* Si (110) (C2/m), 13.9 Å slab, dangling bonds saturated with H: PET-OMAD-S (machine-learned potential) surface formation energy with respect to the bulk and H2 molecules 0.093 J/m²
* Bi2S3 (R-3m): r²SCAN+rVV10 V/N 26.1 Å³ per atom [experiment: Bi2S3 (Pnma): volume 25.11 Å³/atom (diffraction)]
* Sb2SeSI2 (Pmn21): PBEsol0 (remark: doubtful: it includes the strain energy of another functional's geometry) excess enthalpy over a mechanical mixture of P21/m SbSI and P21/m SbSeI 2.089 meV per atom
* ordered W0.5Mo0.5Al5 (P312), neutral vacancy on the Al sublattice (V_Al) (site 3 of 5), 36 atoms per supercell: PBE electronic DOS in a window of about ±0.4 eV centered on the Fermi energy 0.283 states/eV per atom
* Li2PdH4 (101) (I4/mmm), 3.7 Å thin film: PBEsol (remark: doubtful: it includes the strain energy of another functional's geometry) E_surf 0.29 J/m²
* LiO4I (I41/a), nanosheet, 2-layer-thick film: PBE+D3(BJ) average electron effective mass 0.83 m_0
* BaSrZrSnO6 (F-43m): PBE (remark: doubtful: the cell and its end members may not have kept one structure) excess enthalpy over a mechanical mixture of Fm-3m Ba2ZrSnO6 and Fm-3m Sr2ZrSnO6 2.994 meV per atom
* YSc2In3N6 (C2/m), (100) surface, 13.9 Å film: r²SCAN ionization potential (IP) 4.41 eV
* SnPtSSe3 (P3m1), As atom occupying a S lattice site (As_S), substituted fraction x = 1/4: PBE+D3(BJ) unit-cell parameter a 3.798 Å, c 10.35 Å, average distance from the dopant site to its 3 nearest neighbors 2.697 Å, volume change per atom -1.474 %
* GeSi5N8 (Pm), neutral N vacancy (site 7 of 8), 28-atom cell: PBE computed max. energy gap near EF 1.115 eV, computed HOMO-LUMO gap 0.000 eV
* ordered Zr0.5Ti0.5Si, (100) thin film, ~10 Å thick, indexed on the ordered crystal's axes: PBEsol E_vac − EF 3.64 eV
* WC-type NbN (11-20) (P-6m2), 4.4 Å thin film: SevenNet-l3i5 (machine-learned potential) E_surf 2.84 J/m²
* ZrTi2N3 (P-3m1), neutral interstitial B atom (B_i), 24 atoms per supercell: PBEsol electronic DOS in a window of about ±0.4 eV centered on the Fermi energy 0.370 states/eV per atom
* α-ZrSi (Pnma), (001) surface, 5.3 Å film: LDA computed energy band gap 0.00 eV [experiment: bulk ZrSi (B27, Pnma): band gap 0 eV (metallic, no gap)]
* Zn5S3Se2 (C2): PBEsol unit-cell parameter a 12.21 Å, lattice parameter b 5.466 Å, c 8.639 Å, crystal density 4.728 g/cm3, mean nearest-neighbour distance 2.343 Å, conventional unit-cell parameter β 135.0 °
* fluorite-type NiSi2 (110), 15.2 Å thin film: r²SCAN E_vac − EF 4.65 eV [experiment: NiSi2 (Fm-3m): work function 5.03 eV]